Calculated properties

When CoCu2Al2 (Imm2) is calculated with DFT-PBE, the volume is 13 Å³/atom.
We ran MACE-MPA-0 (machine-learned potential) on MgZr4O8 (R-3m) and found that its volume is 14 Å³/atom.
We ran EAM (force field) on TiTaCo6 (P4/mmm) (ε_biax = +4.5% in the (100) plane) and found that its energy relative to the unstrained structure is 20.46 meV/atom and its mean biaxial stress (tension positive) is 5.040 GPa.
We ran MACE-MPA-0 (machine-learned potential) on Hf5ZrN6 (P4/mmm) and found that its C44 is 104.7 GPa, its ν_H is 0.301, its longitudinal sound velocity v_l (polycrystalline) is 5.955 km/s, its speed of sound (shear waves, polycrystal) is 3.179 km/s and its Debye temperature Θ_D from the average sound velocity is 465.0 K.
We ran DFT-r2SCAN on Hf2TiIrSi4 (Pm) and found that its volume is 16 Å³/atom.
When β-cristobalite SiO2 (Fd-3m) is calculated with HSE06@PBE, the calculated smallest valence-to-conduction band gap at the same k-point is 7.183 eV. As measured, SiO2 (P42/mnm) has an optical gap of 8.75 eV (single crystal, 290 K, optical absorption threshold).
We ran DFT (LDA) on BAs (F-43m) (constrained to the BP lattice) (remark: without LO-TO splitting) and found that its maximum zone-center phonon frequency (no LO-TO splitting) is 823 cm⁻¹. Experimentally, unstrained BAs (zinc blende, F-43m) has a highest zone-centre phonon of 698 cm⁻¹ (single crystal, 294 K, Raman spectroscopy).
We ran SevenNet-0 (machine-learned potential) on InN and found that its C44 is 42.63 GPa, its ν_H is 0.316, its Vickers hardness (empirical model) is 7.228 GPa, its longitudinal sound velocity v_l (polycrystalline) is 5.168 km/s, its speed of sound (shear waves, polycrystal) is 2.683 km/s and its Debye temperature Θ_D from the average sound velocity is 354.1 K. In the lab, it shows a Vickers hardness of 11.2 GPa and a Debye temperature of 660 K (calorimetric, fit over narrow temperature range, heat capacity Debye fit). In the lab, InN (P63mc) shows a C44 of 55 GPa (film, grazing-incidence inelastic x-ray scattering).
We ran GLLB-SC on Ta2O5 (Cmmm) (ε_biax = +1% in the (100) plane) and found that its calculated smallest valence-to-conduction band gap at the same k-point is 4.955 eV. In experiments on unstrained Ta2O5 (Amm2), the band gap is 4.0 eV (powder, diffuse reflectance).
When Li2GaAlO4 (Pc) ((001)-plane biaxial strain: +3%, cell clamped out of plane) is calculated with MACE-MPA-0+D3(BJ) (machine-learned potential), the energy relative to the unstrained structure is 12.17 meV/atom and the mean biaxial stress (tension positive) is 5.755 GPa.
When TiCoCuAl (P4mm) is calculated with PET-OMat-S (machine-learned potential), the C44 is 85.26 GPa, the ν_H is 0.315, the longitudinal sound velocity v_l (polycrystalline) is 5.864 km/s, the speed of sound (shear waves, polycrystal) is 3.048 km/s and the Debye temperature Θ_D from the average sound velocity is 430.4 K.
We ran DFT (LDA) on TaMo5 (Cmmm) (ε_biax = +2% in the (001) plane) (remark: doubtful: the average over energy may be far from the value at the Fermi level itself, and can even change the other way) and found that its average DOS within approximately ±0.2 eV of the Fermi level is 0.549 states/eV per atom.
We ran SevenNet-l3i5 (machine-learned potential) on Li2Zn2GaSb (Pm) and found that its E_f is -0.3 eV per atom.
We ran MACE-MPA-0 (machine-learned potential) on FeB (Pnma) (-2.4% strain applied along the [010] axis) and found that its volume is 8 Å³/atom. In experiments on unstrained FeB (Pnma), the volume is 8.23 Å³/atom (300 K, diffraction).
We ran PET-OMat-S (machine-learned potential) on Hf2ZrTiN4 (P2/m) and found that its compression modulus is 244 GPa.
We ran DFT-PBE on BeCd2S2Se (P3m1) and found that its Debye temperature Θ_D from the average sound velocity is 252.9 K.
When SnSi3O8 (C2) is calculated with mBJ, the average electron effective mass is 1.19 m_0.
We ran SevenNet-l3i5 (machine-learned potential) on Ti3NbN4 (P4/mmm) (-1.2% strain applied along the [110] axis) and found that its volume is 10 Å³/atom.
When Sc2AlBiO6 (R3) (ε_biax = -2% in the (0001) plane) is calculated with DFT-PBEsol, the energy relative to the unstrained structure is 10.79 meV/atom and the mean biaxial stress (tension positive) is -7.532 GPa.
We ran GFN1-xTB (tight binding) on WSSe (P-3m1) (ε = +2.4% along [1-100], all other strain components zero) (remark: without LO-TO splitting) and found that its maximum zone-center phonon frequency (no LO-TO splitting) is 420 cm⁻¹. When WSSe (Janus 2H-type monolayer, P3m1) is measured, the highest zone-centre phonon is 420 cm⁻¹ (monolayer, 298 K, Raman).
We ran SevenNet-0 (machine-learned potential) on ReFe3Ge8 (C222) (remark: doubtful: it relaxed to a cell whose proportions differ from the given one's by over 8%; without LO-TO splitting) and found that its maximum zone-center phonon frequency (no LO-TO splitting) is 187 cm⁻¹.
When YAsGa4Al2N8 (I-4m2) is calculated with DFT-PBE, the average DOS within approximately ±0.4 eV of the Fermi level is 0.058 states/eV per atom.
We ran GFN1-xTB (tight binding) on InGaP2 (P3m1) (remark: without LO-TO splitting) and found that its maximum zone-center phonon frequency (no LO-TO splitting) is 341 cm⁻¹. Measurements on InGaP2 (alloy, F-43m) find a highest zone-centre phonon of 372 cm⁻¹ (infrared transmission).
We ran rev-vdW-DF2 on 1T-FeCl2 (P-3m1) (ε_biax = -3% in the (0001) plane) and found that its strain perpendicular to the (0001) plane is 2.174 %.
When WMoO6 (Imma) is calculated with MACE-MPA-0 (machine-learned potential) (remark: without LO-TO splitting), the maximum zone-center phonon frequency (no LO-TO splitting) is 986 cm⁻¹.
When TaAlCo6 (P-6m2) is calculated with MS2, the average DOS within approximately ±0.2 eV of the Fermi level is 0.695 states/eV per atom, the spin polarization P close to the Fermi level is -57.76 % and the maximum local spin moment is 1.279 μ_B.
When Ge is calculated with WC, the Vickers hardness (empirical model) is 6.997 GPa, the longitudinal sound velocity v_l (polycrystalline) is 4.978 km/s, the speed of sound (shear waves, polycrystal) is 2.974 km/s and the Debye temperature Θ_D from the average sound velocity is 344.4 K. In experiments on it, the Vickers hardness is 780 kgf/mm² (diamond), the longitudinal speed of sound is 5.4 km/s (low frequency), the transverse speed of sound is 3.1 km/s (293 K) and the Debye temperature is 374 K (compiled low-temperature limit).
When β-Si3N4 (P63/m) (at 4 GPa) is calculated with DFT-r2SCAN, the calculated energy band gap is 5.1 eV. Experimentally, Si3N4 (c (cubic), Fd-3m) at ambient pressure has a band gap of 4.8 eV.
When CuV2O5 (Cmcm) is calculated with PBE+U, the volume is 13 Å³/atom.
When Li4H4SeSO10 (P1) (-1% strain applied along the [100] axis) is calculated with DFT-PBEsol, the average electron effective mass is 1.11 m_0.
When NiCr2S4 (Fd-3m) is calculated with PET-OMat-S (machine-learned potential) (remark: without LO-TO splitting), the maximum zone-center phonon frequency (no LO-TO splitting) is 365 cm⁻¹.
We ran PBE+D3(BJ) on Mo2SSe3 (P3m1) (ε_biax = +0.75% in the (0001) plane) (remark: doubtful) and found that its ε_∞ (isotropic average) is 14.17 and its orientationally averaged refractive index in the long-wavelength limit is 3.764.